Simulation summary

- strontium ruthenium niobium oxide (Sr$_{2}$RuNbO$_{6}$) (C2/m), +0.8% (001) biaxial strain: PBEsol lattice parameter along the a axis 9.759 Å, unit-cell parameter b 5.623 Å, lattice parameter c 5.598 Å, ρ 6.202 g/cc, mean nearest-neighbour distance 2.104 Å, smallest first-neighbour distance of strontium 2.593 Å
- zirconium aluminum nitride (Zr$_{2}$AlN$_{3}$) (I4/mmm): MACE-MPA-0 (machine-learned potential) atomic volume 11.4 Å^3/atom
- 1T-hafnium disulphide (P$\bar{3}$m1), +2% (0001) biaxial strain: GW (G0W0 from PBE) calculated bandgap energy 2.01 eV [measured: unstrained HfS2 (P-3m1): band gap = 2.0 eV (indirect)]
- actinium tribromide (P6$_{3}$/m): r2SCAN low-frequency dielectric constant 8.4
- Hf3Mn2Cu9P7 (Amm2): PBE lattice parameter along the a axis 3.672 Å, unit-cell parameter b 25.09 Å, lattice parameter c 6.344 Å
- Al$_{4}$TeSeO$_{2}$ (Fmm2): PBE atomic volume 24.1 Å^3/atom
- WTe2, sheet, +2% biaxial strain in its plane: MACE-MPA-0 (machine-learned potential) (remark: without LO-TO splitting) highest-frequency Γ mode without LO–TO splitting 229 cm^-1
- coesite (SiO2) (C2/c): PBE atomic volume 11.7 Å^3/atom [measured: volume = 12.71 Å³/atom (diffraction)]
- YFe3 (R-3m), +1.6% biaxial strain in the (0001) plane: MACE-MPA-0 (machine-learned potential) atomic volume 15.9 Å^3/atom
- intermetallic HfZr$_{2}$Cr (Pmmm): MACE-MPA-0 (machine-learned potential) lowest zone-centre optic mode frequency (negative when imaginary) -33.75 cm^-1
- Sn$_{3}$SiC$_{4}$ (Amm2), ordered, space group Imm2: PBE electron band mass 0.31 m₀
- In$_{4}$P$_{3}$As (I$\bar{4}$2m): GFN1-xTB (tight binding) (remark: without LO-TO splitting) highest-frequency Γ mode without LO–TO splitting 342 cm^-1